crystal & symmetry & case & method & remark & result & experiment \\
\hline
NbIr$_3$ & Pm$\bar{3}$m, #221 & - & OFR2 & - & calculated band gap 0.00 eV & - \\
Sr$_2$Pd$_2$Au$_2$Si$_3$Ge & C2, #5 & - & LDA & - & formation energy -0.69 eV per atom & - \\
Co$_2$Fe & C2/c, #15 & - & EAM (force field) & - & lowest optical phonon at the zone centre (negative if imaginary) 113.1 cm⁻¹ & - \\
Al$_4$PAs$_2$Sb & P$\bar{4}$2m, #111 & - & vdW-DF3-opt2 & - & formation energy -0.43 eV per atom & - \\
Fe1 Mn2 Mo1 O6 & R3, No. 146 & - & optB88-vdW & doubtful: it includes the strain energy of another functional's geometry & formation energy -1.79 eV per atom & - \\
Y2Ni2Te & P-6m2 & - & PBEsol+DMFT & - & largest lasting moment of a d shell in the paramagnet 0.106 μB; largest instantaneous moment of a d shell 1.009 μB; mass enhancement of the quasiparticles 1.206 & - \\
TiMnCoSn & F$\bar{4}$3m, #216 & +1.5% biaxial strain in the (001) plane & HSE06 & - & calculated band gap 0.89 eV & - \\
SrBiBS$_4$ & C2/m, #12 & - & PET-OMAD-S (machine-learned potential) & - & volume 22.2 Å³ per atom & - \\
SrCa$_2$Te$_3$ & P$\bar{3}$m1, #164 & - & PBEsol & - & static dielectric constant 12.2 & - \\
3R-gallium(II) selenide & - & - & LDA & - & calculated smallest direct gap 0.719 eV & band gap 2.0 eV \\
Zn$_2$Sn$_2$S$_3$Se & Cm, #8 & - & SevenNet-l3i5 (machine-learned potential) & - & volume 24.2 Å³ per atom & - \\
GaAl2As2P & Cm & - & PET-OMat-S (machine-learned potential) & - & lowest optical phonon at the zone centre (negative if imaginary) 85.18 cm⁻¹; mean lattice thermal conductivity at 300 K 29.26 W/(m K); mean lattice thermal conductivity at 300 K with a single isotope of each element 29.67 W/(m K) & - \\
RbZnSb & P$\bar{6}$m2, #187 & - & PBEsol & - & lowest optical phonon at the zone centre (negative if imaginary) 63.75 cm⁻¹ & - \\
MgCd$_4$Se$_3$Te$_2$ & R3m, #160 & - & HSE06 & - & formation energy -0.80 eV per atom & - \\
ZrNbSi & Ima2, #46 & - & PBEsol & - & density of states within about 0.2 eV of the Fermi level 0.598 states/eV per atom; shear modulus (Hill average) 111.0 GPa; Young's modulus (Hill average) 272.2 GPa; Drude plasma energy (mean over directions) 3.816 eV; resistivity times mean free path, ρλ (mean over directions) 13.91 10⁻¹⁶ Ω m²; Poisson's ratio (Hill average) 0.226 & - \\
TiRuRh$_2$ & P4/mmm, #123 & - & HSE06 & - & formation energy -0.60 eV per atom & - \\